DFT results

formula  space group  case  method  remark  result  observed
Au3AgSn3  Cm  -  DFT-r2SCAN  -  N(E) within ~0.2 eV of EF 0.329 states/eV per atom  -
WZrTe₄  #35  -  DFT-HSE06  doubtful: it includes the strain energy of another functional's geometry  E_f -0.45 eV/atom  -
Sc₃PtZn₂  #164  -  PET-OMat-S (machine-learned potential)  -  min. optical phonon freq. at Γ (imag. as negative) 63.61 cm⁻¹  -
Mn₂Co₃Au₃  #47  -  DFT-r2SCAN  -  net magnetic moment μ 1.68 μB per atom  -
Cu₂SnP₂  #122  -  DFT-PBEsol  -  E_f 0.05 eV/atom  -
Nb₃Co₃Pt₂  #25  -  DFT-HSE06  -  net magnetic moment μ 0.74 μB per atom  -
MgMn₂O₄  #63  -  PET-OMat-S (machine-learned potential)  -  volume per atom 10.1 Å³ per atom  MgMn2O4 (I41/amd): volume = 10.88 Å³/atom (diffraction)
Heusler-type Mn₃Si  -  -  SCAN+rVV10  -  computed VBM–CBM gap 0.00 eV  band gap = 0 eV (metallic, no gap)
CdSnCl6  R-3  -  SevenNet-0+D3(BJ) (machine-learned potential)  -  c44 16.97 GPa; Voigt-Reuss-Hill Poisson ratio ν_VRH 0.286; longitudinal sound velocity vl (polycrystalline) 3.732 km s⁻¹; polycrystalline transverse sound velocity 2.042 km s⁻¹; Debye temperature from elastic wave velocities 232.1 K  -
Cd₇Se₃Te₄  #160  -  MACE-MPA-0 (machine-learned potential)  -  E_f -0.54 eV/atom  -
C9H9NO2  P-1  +2.4% biaxial strain in the (001) plane, other dimensions held  DD-RSH-CAM  -  computed VBM–CBM gap 5.83 eV  -
Sc₄Sb₂SiP  #164  -  DFT-PBEsol  -  min. optical phonon freq. at Γ (imag. as negative) 75.22 cm⁻¹  -
CoTiCl₆  #148  -  DFT-PBEsol  -  E_f -1.16 eV/atom  -
Ca₄FeNi₂C₅  #12  (001) plane strained biaxially by -1.5%  DFT-PBEsol  not the ground state  computed VBM–CBM gap 0.00 eV  -
SbSiSe  #129  -  rev-vdW-DF2  -  N(E) within ~0.2 eV of EF 0.559 states/eV per atom  -
ordered BiScSe₂Te₀.₂₅S₀.₇₅  #6  -  r2SCAN+D3(BJ)  doubtful  electron effective mass 0.42 m_0  -